When the (11-20) surface plane of SnSiGe2 (R3m, No. 160) (6.2 Å film, hydrogen-capped) is calculated with r²SCAN, the ionization energy is 4.84 eV.
We ran PBE on the (110) surface plane of cubic barium yttrium tantalate (9.0 Å film) and found that its calculated band gap is 2.27 eV. Measurements on bulk Ba2YTaO6 (Fm-3m) find a band gap of 4.6 eV (powder, diffuse reflectance).
We ran r²SCAN on HfW2TiSi4 (Pm, No. 6) and found that its lattice constant a is 6.101 Å, its lattice constant b is 4.012 Å and its lattice constant c is 9.786 Å.
We ran LDA on the (110) surface of Mn2CdSi (P4/mmm) (7.7 Å film) and found that its density of states within about 0.2 eV of the Fermi level is 0.749 states/eV per atom, its spin polarisation near the Fermi level is -5.57 % and its largest spin moment on one atom is 2.511 μB.
We ran r²SCAN on Hf6CN5 (C2/m, No. 12) and found that its volume is 11.6 Å³/atom.
When Tl2O (R-3m) is calculated with r2SCAN+D4, the calculated smallest direct gap is 0.933 eV.
We ran LDA on Ni4GeSi3 (Amm2, No. 38) and found that its density of states within about 0.4 eV of the Fermi level is 0.312 states/eV per atom.
We ran BLYP on a film, in (0001) orientation, of zirconium (about 13 Å thick, with Sc for the outermost Zr) and found that its work function is 3.40 eV.
We ran PW91 on the (100) surface of Cs3BrI2 (Cmmm) (9.4 Å film) and found that its ionization energy is 4.72 eV.
When the (110) surface of Na2S (Fm-3m) (15.8 Å film) is calculated with LDA, the mean distance to the nearest neighbour is 2.730 Å, the distance between the film's outermost nuclei is 13.45 Å and the shortest distance between two atoms is 2.692 Å.
We ran PBEsol on antiperovskite Ca3NBi (Pm-3m, No. 221) and found that its formation energy is -1.12 eV/atom.
When HZO (P2_1/m, No. 11) is calculated with PBEsol, the calculated smallest direct gap is 4.244 eV.
When the (11-20) surface of Ga2AlAsSb2 (P3m1) (8.5 Å film) is calculated with HSE06, the electron affinity is 3.77 eV.
We ran r²SCAN on Cu2Hf3Zr (Cm, No. 8) (remark: doubtful: it includes the strain energy of another functional's geometry) and found that its energy of mixing from CuZr2 and CuHf2 in the C2/m structure is 5.357 meV/atom.
When MgCdS2 (R3m, No. 160) is calculated with PBEsol, the formation energy is -1.01 eV/atom.
When PbCd2SeTe2 (Cm, No. 8) is calculated with LAK (remark: doubtful: it includes the strain energy of another functional's geometry), the formation energy is -0.57 eV/atom.